DFT results

Cr4MnFeB4 (P4/m) | SevenNet-l3i5 (machine-learned potential) | volume 8.9 Å³ per atom
27R-SiC (R3m), +4.5% uniaxial strain along [0001] | MEAM (force field) | volume 10.7 Å³ per atom [experiment: unstrained SiC (27-layer polytype, R3m): volume 10.34 Å³/atom (diffraction)]
rhombohedral perovskite KNbO$_{3}$, +0.5% uniaxial strain along [11-20] | HSE06@PBE | calculated band gap E$_{g}$ 4.17 eV
Sr$_{2}$ScBiO$_{6}$ (strontium scandium bismuth oxide) (C2/c) | SevenNet-l3i5+D3(BJ) (machine-learned potential) (remark: without LO-TO splitting) | highest phonon wavenumber at q = 0 (without LO–TO splitting) 699 1/cm
MgZn$_{2}$O$_{3}$ (magnesium zinc oxide) (P6$_{3}$mc) | SevenNet-l3i5 (machine-learned potential) | ΔE$_{f}$ -1.84 eV/atom
ZnTlGaO$_{4}$ (zinc thallium gallium oxide) (R3m) | SevenNet-l3i5+D3(BJ) (machine-learned potential) | lowest zone-center optical phonon frequency (negative if imaginary) 69.66 1/cm
ZrO$_{2}$ (zirconium oxide) (P4$_{2}$/nmc), +3% uniaxial strain along [001], other dimensions held | DFT-PBEsol | ΔE vs. the undeformed cell 8.129 meV/atom | uniaxial tensile stress (negative in compression) 7.874 GPa
TaW3 (Pm-3n), -1% biaxial strain in the (110) plane | DFT (LDA) | volume 16.0 Å³ per atom
galena (PbS) (Fm$\bar{3}$m) | B3PW91 | calculated direct band gap 1.347 eV [experiment: smallest direct gap 0.41 eV (rocksalt, 300 K, direct)]
Hf2ZrSSe5 (P3m1), +1.5% biaxial strain in the (0001) plane, other dimensions held | PBE+D3(BJ) | average nearest-neighbour interatomic distance 2.656 Å | d$_{min}$(Se–first shell) 2.677 Å | longest Se–neighbour distance in the first coordination sphere 2.709 Å
CoZnO$_{2}$ (cobalt zinc oxide) (Cm), -2.25% biaxial strain in the (001) plane | DFT-PBEsol | DOS within ~0.4 eV of E$_{F}$ 0.374 states/eV per atom | maximum site-projected spin moment 2.229 μ_B | ΔE vs. the undeformed cell 8.140 meV/atom | average in-plane stress (σ$_{xx}$ + σ$_{yy}$)/2 (tensile > 0) -4.845 GPa
Chevrel-phase NaMo$_{6}$Se$_{8}$, +2.4% biaxial strain in the (0001) plane | DFT-PBEsol | lattice parameter a 9.702 Å | c-axis length 11.60 Å | crystal density 6.485 g/cm³ | average nearest-neighbour interatomic distance 2.537 Å | d$_{min}$(Mo–first shell) 2.508 Å | longest Mo–neighbour distance in the first coordination sphere 2.722 Å [experiment: unstrained NaMo6Se8 (R-3): a = 9.572, c = 11.716 Å (300 K, diffraction)]
alpha-Hf | AM05 (remark: doubtful) | Fermi-surface average of v$_{F}$ 3.559 10⁵ m/s
GeSb$_{2}$Te$_{4}$, 2D sheet | HSE06@PBE | calculated band gap E$_{g}$ 0.75 eV
AuAlO$_{2}$ (gold aluminum oxide) (R$\bar{3}$m), started as C2/m | MACE-MPA-0 (machine-learned potential) | ΔE$_{f}$ -2.00 eV/atom
CaSO$_{4}$ (Pmn2$_{1}$) | SevenNet-l3i5 (machine-learned potential) | B$_{0}$ 37 GPa [experiment: CaSO4 (anhydrite, Cmcm): bulk modulus 54 GPa]